Computed values

cubic Laves phase ZrCo<sub>2</sub>; DFT (PBE); total magnetic moment per atom 0.16 μ_B/atom
ZrSnS3 in Pnma; r2SCAN0 (remark: the highest polar mode's); TO phonon frequency at Γ 347 cm⁻¹
monoclinic Tl<sub>2</sub>SnS<sub>3</sub> in C2/m; hybrid DFT (HSE06); calculated minimum direct energy gap 1.70 eV; vs experiment: band gap 1.44 eV (monoclinic)
orthorhombic Pd<sub>2</sub>Ga in Pnma; revPBE+D3; volume 14.2 Å3/atom; vs experiment: volume 14.43 Å³/atom (295 K, diffraction)
orthorhombic LaRh in Cmcm; BEEF-vdW; ΔH<sub>f</sub> -0.76 eV atom⁻¹; vs experiment: formation enthalpy -113 kJ/mol, or -0.584 eV/atom (298 K, high temperature calorimetry)
Ca<sub>3</sub>Fe<sub>2</sub>Si<sub>3</sub>O<sub>12</sub> garnet; DFT (r2SCAN); ΔH<sub>f</sub> -2.89 eV atom⁻¹; vs experiment: formation enthalpy -5758.9 kJ/mol (andradite, 298 K)
AlB2-type YB2 in P6/mmm; PBE+D3; ΔH<sub>f</sub> -0.64 eV atom⁻¹
chalcopyrite CdSiP<sub>2</sub>; optB86b-vdW; volume 21.3 Å3/atom
orthorhombic LuNiC<sub>2</sub> in Amm2; vdW-DF-cx; volume 11.3 Å3/atom
rutile-type MnF<sub>2</sub>; BEEF-vdW; longitudinal sound speed c<sub>l</sub> 5.62 km/s; shear wave velocity 2.73 km/s; Debye temperature θ<sub>D</sub> 370 K; vs experiment: longitudinal speed of sound 5.742 km/s (rutile, 293 K, Hill average of single-crystal constants, pulse ultrasonic), transverse speed of sound 2.802 km/s (rutile, 298 K, isotropic Hill average from single-crystal elastic constants, ultrasonic pulse), Debye temperature 402.7 K (rutile, 300 K, from elastic constants, Hill average of single-crystal constants, pulse ultrasonic)
cubic EuO in Fm-3m; DFT (PBEsol); cell parameter a 4.961 angstrom; vs experiment: a = 5.16 Å (B1 (NaCl))
ferberite (FeWO4) in P2/c; optB88-vdW; spin magnetic moment μ<sub>S</sub> on the iron atom 3.28 μ_B; vs experiment: ordered moment 4.75 μB (for Fe, 30 K, neutron powder diffraction)
trigonal EuMg<sub>2</sub>Sb<sub>2</sub> in P-3m1; DFT-LDA; cell parameter a 4.615 angstrom; lattice parameter c 7.398 angstrom; vs experiment: a = 4.653, c = 7.667 Å (trigonal CaAl2Si2-type, single crystal, 6.6 K, single-crystal neutron diffraction)
chalcopyrite AgAlS2 in I-42d; rev-vdW-DF2; volume 21.2 Å3/atom; vs experiment: volume 20.80 Å³/atom (diffraction)
marcasite-type OsP<sub>2</sub> in Pnnm; r2SCAN+D4; ΔH<sub>f</sub> -0.64 eV atom⁻¹; vs experiment: formation enthalpy -33 kcal/mol (298 K)
D023 ZrAl<sub>3</sub>; revTPSS; cell parameter a 3.992 angstrom; lattice parameter c 17.191 angstrom; vs experiment: a = 4.01, c = 17.32 Å (tetragonal)